| Crystal | Symmetry | Case | Theory | Remark | Volume [Å³ per atom] | measured |
|---|---|---|---|---|---|---|
| SrCa$_{4}$S$_{5}$ | R$\bar{3}$m | - | PET-OMAD-S (machine-learned potential) | - | 23.2 | - |
| HfMo$_{2}$Si$_{6}$ | C222 | - | optB86b-vdW | - | 14.3 | - |
| RbAu$_{3}$Se$_{2}$ | P$\bar{3}$m1 | - | MACE-MPA-0 (machine-learned potential) | - | 31.7 | volume = 28.17 Å³/atom (diffraction) |
| K$_{3}$Sb | P6$_{3}$/mmc | - | PET-OMAD-S (machine-learned potential) | - | 41.7 | volume = 42.02 Å³/atom (diffraction) |
| NbW$_{2}$Mo$_{3}$C$_{6}$ | P3m1 | [11$\bar{2}$0] axis strained uniaxially by +4.5% | r2SCAN | - | 10.8 | - |
| InSe | I4/mcm | - | r2SCAN | - | 28.3 | - |
| Rb$_{2}$PtF$_{6}$ | P$\bar{3}$m1 | - | SevenNet-0 (machine-learned potential) | - | 17.8 | - |
| PtCu3Al6 | Pm | +2% uniaxial strain along [001] | PBEsol | - | 15.1 | - |
| L12 Fe$_{3}$Al | - | - | PBEsol | - | 11.7 | - |
| Au2In | P63/mmc | - | PET-OMat-S (machine-learned potential) | - | 19.8 | - |
| CdZnO$_{2}$ | P3m1 | under 10 GPa | PBE+U | - | 13.1 | - |
| BaFCl | F$\bar{4}$3m | under 8 GPa | LDA | - | 22.4 | BaFCl (P4/nmm) at ambient pressure: volume = 23.25 Å³/atom (diffraction) |
| antifluorite Mg$_{2}$Si | - | - | PET-OMat-S (machine-learned potential) | - | 21.5 | volume = 21.34 Å³/atom (diffraction) |
| Cd5S3Se2 | R3m | - | PET-OMat-S (machine-learned potential) | - | 27.6 | - |
| PbCaSn2O6 | P4/mmm | at 12 GPa | PBE | - | 12.8 | - |
| CdHgS$_{2}$ | R3m | - | AM05 | - | 25.0 | - |
| R8 Si | R-3 | at 2.5 GPa | SCC-DFTB (tight binding) | - | 17.7 | Si (Fd-3m) at ambient pressure: volume = 20.02 Å³/atom (300 K, diffraction) |
| Sc$_{2}$AlN$_{3}$ | Cm | - | MACE-MPA-0 (machine-learned potential) | - | 12.4 | - |
| tetragonal perovskite BaTiO$_{3}$ | - | under biaxial strain of +1.5% in the (001) plane | rigid-ion Morse (force field) | doubtful | 13.0 | unstrained BaTiO3 (P4mm): volume = 12.81 Å³/atom (298 K, diffraction) |
| MoMn | R$\bar{3}$m | - | SevenNet-l3i5 (machine-learned potential) | not the ground state | 13.9 | - |
| NaErS$_{2}$ | R$\bar{3}$m | - | PET-OMat-S (machine-learned potential) | - | 22.5 | volume = 22.11 Å³/atom (293 K, diffraction) |
| Mn$_{2}$CoAgSb$_{2}$ | R3m | [11$\bar{2}$0] axis strained uniaxially by -2% | PBE | - | 19.1 | - |
| ScAlB$_{2}$N$_{4}$ | Pm | [001] axis strained uniaxially by -3% | SevenNet-0 (machine-learned potential) | - | 8.5 | - |
| Co$_{2}$Cu | P$\bar{3}$m1 | under biaxial strain of +2% in the (0001) plane | MEAM (force field) | - | 11.6 | - |